DFT results

compound & symmetry & system & lab value & functional & remark & atomic volume [A^3/atom] \\
\hline
Gd$_2$CN$_2$O$_2$ & P$\bar{3}$m1 & (0001) biaxial strain, ε = -1.6% & - & r²SCAN & - & 14.2 \\
In$_2$Cu$_2$Te$_3$S & C2 & - & - & PET-OMat-S (machine-learned potential) & - & 28.5 \\
Mn$_4$MgSe$_2$Te$_3$ & I$\bar{4}$m2 & spin polarization neglected & - & r²SCAN & - & 22.9 \\
Mo$_3$WS$_4$Se$_2$Te$_2$ & P3m1 & ordered P3m1 structure with 4% unlike-atom pairs & - & rev-vdW-DF2 & - & 20.3 \\
In$_2$Bi$_2$Sb$_2$S$_9$ & C2/m & - & - & rev-vdW-DF2 & - & 24.5 \\
Co$_2$YB$_2$ & I4/mmm & - & volume = 11.84 Å³/atom (diffraction) & r²SCAN & - & 11.8 \\
BaSrAg$_{2}$Au$_{2}$Sn$_{2}$Se$_{8}$ & P2 & biaxial ε$_{∥}$ = -2%, (001) plane & - & PET-MAD-S 1.6 (machine-learned potential) & - & 27.8 \\
Ni$_2$FeV & P4/mmm & (001) biaxial strain, ε = +1% & - & BEEF-vdW & doubtful & 11.6 \\
Y$_2$Mg$_3$O$_6$ & R3m & - & - & GGA-PBEsol & - & 13.6 \\
Ta$_2$Ti$_2$Se$_7$Te & Pm & (001) biaxial strain, ε = -2% & - & rev-vdW-DF2 & - & 21.8 \\
In$_2$Ni$_3$Te$_2$ & C2/m & (100) biaxial strain, ε = +0.5% & - & GGA-PBEsol & - & 18.9 \\
Hf$_2$CAs & P6$_3$/mmc & - & - & TPSS & - & 15.8 \\
ZnCuCsSe$_2$ & Cmme & - & - & HSE06 & - & 28.5 \\
PdRh$_5$ & P$\bar{3}$m1 & - & - & N12 & - & 13.9 \\
Ni$_2$Ru$_2$CoRh & Cm & pressurized to 4 GPa & - & GGA-PBEsol & - & 11.8 \\
Ti$_3$Hf$_3$S$_2$Se$_{10}$ & Cm & - & - & rev-vdW-DF2 & - & 22.8 \\
ZnAg$_2$SiSSe$_3$ & Cm & ordered Cm structure with 67% unlike-atom pairs & - & r²SCAN & - & 23.2 \\
InCuBr$_4$ & C2/m & - & - & optB88-vdW & - & 27.8 \\
Ru$_2$TaMg & Fm$\bar{3}$m & - & - & N12 & - & 14.8 \\
SnMgO$_3$ & P4mm & - & - & r2SCAN+D3(BJ) & - & 13.5 \\
HgSnS$_2$ & P3m1 & pressurized to 2 GPa & - & SCAN & - & 28.1 \\
TaLaSr$_2$O$_6$ & C2/m & (001) biaxial strain, ε = -2% & - & HSE06 & - & 14.8 \\
YBO$_2$Se & Cmc2$_1$ & uniaxial [010] strain of +2.4% & - & GGA-PBEsol & - & 19.4 \\
TaTiYO$_6$ & P4$_2$nm & - & - & GGA-PBEsol & - & 12.1 \\